Ca2HfTaN4 (P2/m); DFT-PBEsol; mean atomic volume 12.2 A^3/atom
hexagonal MoP (P$\bar{6}$m2), (11$\bar{2}$0) biaxial strain, ε = -3%; DFT-HSE06; calculated band-gap energy 0.00 eV; vs measured: unstrained MoP (P-6m2): band gap 0 eV (a metal, no gap)
tetragonal MoNiSi$_2$ (P4/nmm), at the lattice parameters of TiNiSi$_2$; DFT (LDA); calculated band-gap energy 0.00 eV
orthorhombic ZrAuIn (Cmcm); PET-OMAD-S (machine-learned potential); wavenumber of the lowest-lying optical phonon at the Brillouin zone centre (negative if imaginary) 73.59 1/cm
triclinic ordered Hf$_{0.5}$Zr$_{0.5}$Pb$_2$ (P$\bar{1}$); DFT-HSE06; calculated band-gap energy 0.00 eV
tetragonal ordered In$_{0.5}$Al$_{0.5}$N (I$\bar{4}$2d); vdW-DF-cx; mean atomic volume 13.0 A^3/atom
cubic Ag$_3$PS$_4$ (P$\bar{4}$3m), (111) biaxial strain, ε = +1%; DFT-r2SCAN; calculated E$_g$^dir 1.146 eV; vs measured: unstrained Ag3PS4 (Pmn21): band gap 2.43 eV (powder, diffuse reflectance)
trigonal ordered Cd$_{0.25}$Zn$_{0.75}$Se$_{0.75}$Te$_{0.25}$ (P3m1), under uniaxial strain of +1.5% in the [11$\bar{2}$0] direction; DFT-r2SCAN; wavenumber of the lowest-lying optical phonon at the Brillouin zone centre (negative if imaginary) 27.62 1/cm
tetragonal SrIrGa$_3$ (I4mm); DFT-r2SCAN; ρ × λ parallel to the c axis 18.74 10⁻¹⁶ Ω m²
tetragonal Zn$_2$PBr (I$\bar{4}$2d); DFT-r2SCAN (remark: doubtful: two programs disagree under PBEsol); extraordinary minus ordinary refractive index 0.043
CdNi2AuN (P4/mmm); DFT-PBEsol; (ρλ)_ab 11.95 10⁻¹⁶ Ω m²; ρ × λ parallel to the c axis 12.43 10⁻¹⁶ Ω m²; Poisson's ratio (Voigt–Reuss–Hill average) 0.398
rhombohedral ordered Ga$_{0.6}$Al$_{0.4}$P$_{0.6}$Sb$_{0.4}$ (R3m); DFT-HSE06; calculated E$_g$^dir 0.397 eV